Compound, Symmetry, Case, Method, Remark, Result, measured
CaHf2Ir3, P4/mmm, -, r2SCAN, -, shear modulus 57 GPa, -
ScRu4Sn3, I4/mmm, -, r2SCAN, -, volume 16.2 Å³/atom, -
B4C, Cm, -, r2SCAN, -, shear modulus 212 GPa; Young's modulus 495 GPa, "B4C (R-3m): shear modulus = 188 GPa (ceramic, hot pressed), Young's modulus = 448 GPa (293 K)"
HgGa4Sb4Te, R3m, -, HSE06, -, calculated band gap 0.45 eV, -
Ba3As2P, P-62m, -, strained cells' stresses (r2SCAN+rVV10), -, "longitudinal modulus, as AMSET was given it 64 GPa", -
Cu3Au-type MnPd3, -, (111) slab, r2SCAN, -, work function 4.74 eV, -
YMoN2, P-1, "temperature: 300, grain: 20", r2SCAN, -, lattice thermal conductivity in its best direction at 300 K by the Boltzmann equation in r2SCAN 17.50 W/(m K); mean lattice thermal conductivity with one isotope of each element at 300 K by the Boltzmann equation in r2SCAN 16.88 W/(m K); share of the heat-carrying phonons' scattering that is by four-phonon collisions at 300 K by the Boltzmann equation in r2SCAN 2.6 %; free path beyond which half of the heat is carried at 300 K by the Boltzmann equation in r2SCAN 74.4 nm; lattice thermal conductivity along a at 300 K by the Boltzmann equation in r2SCAN 15.89 W/(m K); lattice thermal conductivity along b at 300 K by the Boltzmann equation in r2SCAN 16.90 W/(m K), -
Fe2MoAl, Fm-3m, "wavelength: 633, thickness: 10", "r2SCAN, for the best-conducting or the mean polarisation", above a zero of ε1 at 1.24 eV that is too damped to count, energy of the lowest plasmon for the best-conducting or the mean polarisation 20.89 eV, -
Zr11VO24, P1, -, r2SCAN, -, volume 11.7 Å³/atom, -
Ca2Pd3O8, C2/m, -, r2SCAN+U, -, shear modulus 47 GPa; Young's modulus 125 GPa, -
YNb6Sn6, P6/mmm, -, r2SCAN, -, density 8.11 g/cm³; energy above competing phases -21 meV/atom; cohesive energy 5.15 eV/atom; states at Fermi level 0.17 per eV per atom, -
Ca2CdSb2, Pnma, -, HSE06+D3, -, formation energy -0.94 eV/atom, -
SnSb2Te4, R-3m, -, perturbation theory (r2SCAN), -, "electronic permittivity, as AMSET was given it 41.1", -
SrTe3O8, P4_2/m, -, r2SCAN, -, calculated least direct gap 3.03 eV, -
RuCu2Ga7, P4/mnc, -, r2SCAN, -, ratio of the second-greatest to the greatest of the three principal plasma energies 1; share of sunlight that a flat surface absorbs 39 %; transmittance of daylight through a film 10 nm thick 14 %; plasmonic quality −ε1/ε2 at 532 nm 0.00; reflectance at 532 nm 60 %; contrast of the reflectance between polarisations at 532 nm 2 points, -
Cu2TcBr6, R-3, -, r2SCAN+rVV10, -, free path beyond which half of the heat is carried at 300 K by the Boltzmann equation in r2SCAN 15.4 nm; share of the heat-carrying phonons' scattering that is by four-phonon collisions at 300 K by the Boltzmann equation in r2SCAN 19.0 %, -
Zn(OH)2, P212121, -, HSE06, -, lattice thermal conductivity along a at 300 K by the Boltzmann equation in HSE06 6.15 W/(m K); lattice thermal conductivity along b at 300 K by the Boltzmann equation in HSE06 6.14 W/(m K); lattice thermal conductivity along c at 300 K by the Boltzmann equation in HSE06 7.25 W/(m K); free path beyond which half of the heat is carried at 300 K by the Boltzmann equation in HSE06 65.9 nm; mean lattice thermal conductivity with one isotope of each element at 300 K by the Boltzmann equation in HSE06 6.64 W/(m K); share of the heat-carrying phonons' scattering that is by four-phonon collisions at 300 K by the Boltzmann equation in HSE06 15.0 %, -
Be2Si2Sb3P, C2, "temperature: 300, mass of: P, mass: 121.8", "Boltzmann equation in r2SCAN, with P's mass set to 121.8", -, "mean lattice thermal conductivity at 300 K by the Boltzmann equation in r2SCAN, with one element's mass changed 71.83 W/(m K); lattice thermal conductivity in its best direction at 300 K by the Boltzmann equation in r2SCAN, with one element's mass changed 74.44 W/(m K); lattice thermal conductivity in its worst direction at 300 K by the Boltzmann equation in r2SCAN, with one element's mass changed 70.37 W/(m K); ratio of the best direction's lattice thermal conductivity to the worst's at 300 K by the Boltzmann equation in r2SCAN, with one element's mass changed 1.06; mean lattice thermal conductivity with one isotope of each element at 300 K by the Boltzmann equation in r2SCAN, with one element's mass changed 79.10 W/(m K); mean width of the phonons, as a share of their frequency, at 300 K by the Boltzmann equation in r2SCAN, with one element's mass changed 0.18 %", -
MnSb2O4, P42/mbc, -, r2SCAN+U, -, calculated band gap 1.89 eV, band gap = 2.65 eV (optical band gap)
Ba3In2P4, C2/c, (101) slab, r2SCAN, -, ionization potential 3.59 eV, -
Ti3GeO8, C222, "gap: HSE06, wavelength: 589, thickness: 500", "r2SCAN with independent particles and HSE06's gap, at long wavelengths", -, long-wave refractive index by independent particles 2.199; long-wave birefringence by independent particles 0.012, -
Sn2MoO5, P2_1/c, -, r2SCAN+rVV10, -, formation energy -1.79 eV/atom, -
ZnZrNb2O8, P2, -, r2SCAN, -, lattice thermal conductivity along a at 300 K by the Boltzmann equation in r2SCAN 3.40 W/(m K); lattice thermal conductivity along b at 300 K by the Boltzmann equation in r2SCAN 2.06 W/(m K); lattice thermal conductivity along c at 300 K by the Boltzmann equation in r2SCAN 4.35 W/(m K); free path beyond which half of the heat is carried at 300 K by the Boltzmann equation in r2SCAN 13.5 nm; mean lattice thermal conductivity with one isotope of each element at 300 K by the Boltzmann equation in r2SCAN 3.29 W/(m K); share of the heat-carrying phonons' scattering that is by four-phonon collisions at 300 K by the Boltzmann equation in r2SCAN 9.2 %, -
Ca3Te2S, C2/c, -, Boltzmann equation in r2SCAN+rVV10, -, "share of the lattice thermal conductivity that is tunnelling between modes at 300 K by the Boltzmann equation in r2SCAN 10.80 %; ratio of the best direction's lattice thermal conductivity to the worst's at 300 K by the Boltzmann equation in r2SCAN 1.22; lattice thermal conductivity in its worst direction at 300 K by the Boltzmann equation in r2SCAN 2.07 W/(m K); mean width of the phonons, as a share of their frequency, at 300 K by the Boltzmann equation in r2SCAN 5.26 %; mean lattice thermal conductivity in r2SCAN with dispersion forces at 300 K 2.22 W/(m K)", -